Q: What does SevenNet-l3i5 (machine-learned potential) give for FeSi$_{4}$As$_{2}$P$_{2}$ in P1?
A: The enthalpy of mixing ΔH$_{mix}$ from the P1 end members FeSi$_{4}$P$_{4}$ and FeSi$_{4}$As$_{4}$ is 4.904 meV per atom.

Task: estimate the r²SCAN result for Ta2Nb2As3P5 in P1.
Answer: calculated VBM–CBM gap 0.00 eV

Q: What does HSE give for a two-dimensional crystal of tin(II) iodide in C2/m (2L)?
A: The ionisation energy is 6.24 eV.
Experimentally, SnI2 (C2/m) has an ionisation energy of 5.64 eV (film, UPS).

Task: estimate the r²SCAN+rVV10 result for a neutral O vacancy (4-fold site) in BiFeAl2O6 in R3 (40-atom cell, from the pure elements) (remark: not the ground state).
Answer: ΔE$_{f}$ 3.88 eV

Q: What does rev-vdW-DF2 give for substitutional zinc on the indium site (ZnIn) (site 2 of 2) in ordered In$_{0.375}$Ga$_{0.625}$Sb in P$\bar{4}$m2 (1 in every 6 substituted)?
A: The calculated HOMO-LUMO energy gap ΔE$_{HL}$ is 0.000 eV.

Q: What does r²SCAN give for Ruddlesden-Popper Sr$_{3}$Fe$_{2}$O$_{6}$(101) in I4/mmm (11.2 Å thick film) (remark: not the ground state)?
A: The DOS near E$_{F}$ (about ±0.2 eV) is 0.150 states/eV per atom, the DOS spin polarization near E$_{F}$ is -38.53 % and the largest single-site spin moment (m$_{max}$) is 3.782 μB.

Q: What does DFT-LDA give for Ti$_{5}$Si(10$\bar{1}$0) in R32 (7.2 Å thick film)?
A: The DOS near E$_{F}$ (about ±0.2 eV) is 1.391 states/eV per atom.

Task: estimate the PET-OMAD-S (machine-learned potential) result for a neutral zinc-on-silicon antisite (ZnSi) (site 3 of 3) in Ca$_{2}$Pt$_{3}$ZnSi$_{4}$ in P$\bar{4}$m2 (40-atom cell, μ$_{i}$ = μ$_{i}$(pure element)).
Answer: ΔE$_{f}$ 0.77 eV

Task: estimate the r²SCAN result for AcHO$_{2}$(010) in P2$_{1}$/m (12.2 Å thick film).
Answer: ionisation energy 4.01 eV

Task: estimate the HSE result for Sr$_{3}$ZnIn(001) in Cmcm (5.6 Å thick film).
Answer: vacuum work function 2.74 eV

Task: estimate the OFR2 result for a neutral Ti-on-Al antisite (site 2 of 3) in TiRh4Al3 in P4/mmm (32-atom cell).
Answer: DOS near E$_{F}$ (about ±0.4 eV) 0.614 states/eV per atom

Q: What does PET-OMat-S (machine-learned potential) give for substitutional strontium on the lanthanum site (SrLa) (17-fold site) in La$_{3}$Ru$_{2}$Zn$_{9}$ in C2/m (1 in every 6 substituted)?
A: The substitution energy E$_{sub}$ is 0.84 eV.